SOGGA gives Ru<sub>Ir</sub> in IrRbTe<sub>2</sub> [R-3m, No. 166] (site fraction 1/7) (remark: doubtful) a net μ<sub>spin</sub> per cell of 0.089 μB and a largest local magnetic moment (spin contribution) of 0.027 μB.
optB86b-vdW gives the (101) surface of Rh<sub>2</sub>Ta [I4<sub>1</sub>/amd, No. 141] (thickness t = 7.6 Å) a work function Φ of 4.55 eV.
OFR2 gives Bi<sub>Te</sub> in CdCu<sub>2</sub>GeTe<sub>4</sub> [I-42m, No. 121] (site fraction 1/16) a calculated gap between the highest occupied and lowest unoccupied levels of 0.000 eV.
PET-OMat-S (machine-learned potential) predicts that Ni<sub>3</sub>Pt<sub>2</sub>Fe<sub>2</sub> [I4/mmm, No. 139] has a bulk modulus of 178 GPa.
r2SCAN predicts that Zr<sub>4</sub>CaSr<sub>3</sub>O<sub>12</sub> [Pm, No. 6] has a median optical transition energy of 8.894 eV and a SrZrO<sub>3</sub>–CaZrO<sub>3</sub> mixing energy (Pnma endmembers as reference) of 6.954 meV per atom.
MACE-MPA-0 (machine-learned potential) gives Zn<sub>Au</sub> in AuPt<sub>3</sub> [Cmmm, No. 65] (site fraction 1/8) a ΔE<sub>sub</sub> of -1.66 eV.
MS1 gives a sheet of Sn<sub>2</sub>ZrSe<sub>6</sub> an IP of 6.37 eV.
Measurements on undoped AgGaTe2 (I-42d) find a band gap of 1.32 eV. HSE06 gives Pb substituting for Ag in AgGaTe2 [P-4m2] (1 in 8) a calculated max. energy gap near E<sub>F</sub> of 0.522 eV and a calculated gap between the highest occupied and lowest unoccupied levels of 0.000 eV.
OFR2 gives Al<sub>2</sub>TiSr<sub>2</sub>BaO<sub>9</sub> [P-3m1, No. 164] (remark: doubtful: the average over energy may be far from the value at the Fermi level itself, and can even change the other way) a density of electronic states g(E) within roughly 0.4 eV on either side of the Fermi level of 0.629 states/eV per atom.
HSE06 predicts that neutral V<sub>P</sub> in CdCaPH [P6<sub>3</sub>mc, No. 186] (32-atom host supercell, chemical potentials taken from the elemental phases) (remark: doubtful: it includes the strain energy of another functional's geometry) has a defect formation enthalpy ΔH<sub>f</sub> of 2.64 eV.
SCAN+rVV10 predicts that the (010) surface of YAsS [Pnma, No. 62] (thickness t = 3.8 Å) (remark: doubtful: it includes the strain energy of another functional's geometry) has a specific surface energy of 0.75 J/m^2.
HSE06 predicts that Te<sub>I</sub> (site 1 of 4) in AlTlI<sub>4</sub> [P2<sub>1</sub>/c, No. 14] (site fraction 1/16) has a cell length a of 8.515 Å, a b of 8.345 Å, a c of 16.37 Å, a mean dopant–nearest-neighbour distance of 2.588 Å and a relative variation of the volume per atom of 2.736 %.
r²SCAN+rVV10 gives the (100) surface of SnCoHf<sub>2</sub> [P2<sub>1</sub>/m, No. 11] (thickness t = 16.3 Å) (remark: doubtful: it includes the strain energy of another functional's geometry) a specific surface energy of 1.63 J/m^2.
vdW-DF-C09 predicts that neutral Pt<sub>As</sub> in TlPt<sub>5</sub>As [P4/mmm, No. 123] (28-atom host supercell) has a density of electronic states g(E) within roughly 0.4 eV on either side of the Fermi level of 0.562 states/eV per atom.
PET-MAD-S 1.6 (machine-learned potential) predicts that the (110) surface of PdLiH [P4/mmm, No. 123] (thickness t = 3.9 Å) has a specific surface energy of 1.01 J/m^2.
PET-MAD-S 1.6 (machine-learned potential) gives GaAlCuAgSe<sub>4</sub> [Pm, No. 6] a Voigt–Reuss–Hill shear modulus of 22.32 GPa, a VRH Young's modulus of 59.66 GPa, a highest zone-center phonon frequency of the computed cell of 370.2 cm^-1, an AgCuAl<sub>2</sub>Se<sub>4</sub>–AgCuGa<sub>2</sub>Se<sub>4</sub> mixing energy (Amm2 endmembers as reference) of -0.084 meV per atom, a Poisson's ratio ν<sub>H</sub> in the Hill approximation of 0.337 and a polycrystalline longitudinal sound velocity of 4.164 km/s.